Computed values

Formula, Space group, System, Theory, Result, experimental value
Al grown at 0.1 ML/s on Al(100) held at 235 K, -, -, DFT (PBE), barrier for diffusion down a step 0.416 eV, -
CuAlSnSe4, I-4, -, r2SCAN+rVV10, mean atomic volume 25 Å^3/atom, -
Ba2Ni2Ga3Si, Cm, -, r2SCAN meta-GGA, D_calc 6.08 g/cm3; ΔE vs. competing phases 42 meV atom⁻¹; cohesion energy 3.81 eV/atom; D(EF) 0.50 per eV per atom, -
PbMgF6, R-3, (01-15) surface, r2SCAN meta-GGA, CO adsorption energy with the functional used in this calculation -0.57 eV, -
dibarium silicide, Pnma, -, DFT (PBE), mean atomic volume 39 Å^3/atom, -
"post-anneal Si (20 nm layer with [As] = 1×10²¹ cm⁻³, substrate [In] = 1×10¹⁸ cm⁻³, T = 950 °C, t = 8 s, interstitial concentration multiplier 3)", -, -, r2SCAN solubility by mass action in a pair-diffusion simulation, active surface doping concentration 7.79 10¹⁹ cm⁻³, -
compound AuIn2 (C1) with indium richness equal to 0.8, -, -, VASP (PBEsol), percentage of {100} facets 9.58 %; work function spread 15 meV; avg. surface stress 0.449 N/m, -
"Si: silicon with 1 B, 1 P and 1 H added, and 1 Si removed, in charge state +1, structure 6d7da7", -, -, r2SCAN meta-GGA, E − E_start -1.49 eV, -
CuAlI4, I-4, (100) face, "HSE06, with the vacuum from r2SCAN+rVV10", HSE06 ionization potential 6.63 eV; electron affinity χ calculated with HSE06 2.79 eV, -
thortveitite-type cadmium pyroarsenate, -, -, r2SCAN meta-GGA, mean atomic volume 14 Å^3/atom, "volume = 13.55 Å³/atom (293 K, diffraction)"
ScCoSb, Pnma, -, r2SCAN meta-GGA, mean atomic volume 18 Å^3/atom, -
NbSiAs, P4/nmm, -, r2SCAN meta-GGA, formation energy per atom -0.6 eV/atom, -
HfSnO4, Pmn2_1, -, r2SCAN+rVV10, maximum eigenvalue of the hole effective-mass tensor 2.04 mₑ; splitting between the top two valence bands at the VBM 0.58 eV; smallest vertical gap to the next band up among states near the conduction band edge 1.40 eV; minimum energy spacing between the highest and second-highest valence bands near the band edge 0.32 eV, -
indium antimonate, P2_1/c, (011) face, "DD-RSH-CAM, with the vacuum from r2SCAN+rVV10", E_vac − E_VBM (DD-RSH-CAM) 9.87 eV; electron affinity (EA) from the DD-RSH-CAM hybrid functional 6.21 eV, -
"sodium-doped SnSe with a dopant concentration of 10^19.63 cm⁻³, grown at 700 °C and anion share 1", -, -, our DFT code (r2SCAN), log₁₀(p/cm⁻³) 20.42; log10 of the compensating charge density in cm⁻³ 15.82; log10 concentration at the solubility limit (at./cm³) 20.67; supersaturation expressed as a chemical potential difference -0.302 eV, -
B2 ruthenium monosilicide, -, -, r2SCAN meta-GGA, magnetization M 0.0 Bohr magnetons per atom, -